DFT results

[DFT (PBEsol)] LaAsO3 [R3m]: bulk modulus = 52 GPa
[PET-OMat-S (machine-learned potential)] Ga5PAsSb3 [R3m] (remark: without LO-TO splitting): highest zone-center phonon = 327 cm-1
[DFT (PBEsol)] SrO2 [Cmcm]: lowest optical phonon at the zone centre (negative if imaginary) = 100.8 cm⁻¹
[DFT (r2SCAN)] trigonal Se2Sr3Te [No. 164]: volume = 33.0 Å³/atom
[PET-MAD-S 1.6 (machine-learned potential)] tetragonal HfN2Zn [No. 122]: bulk modulus = 148 GPa
[optPBE-vdW] 1T-NbSe2 [No. 164], +1.5% strain applied along the [1-100] axis: volume = 23.2 Å³/atom [measured: unstrained NbSe2 (P-6m2): volume = 21.56 Å³/atom (diffraction)]
[PET-OMat-S (machine-learned potential)] YPd2Al3 [P6/mmm] (remark: without LO-TO splitting): highest zone-center phonon = 437 cm-1
[hybrid DFT (HSE06)] cubic Ba3GeO5 [No. 215]: bulk modulus = 76 GPa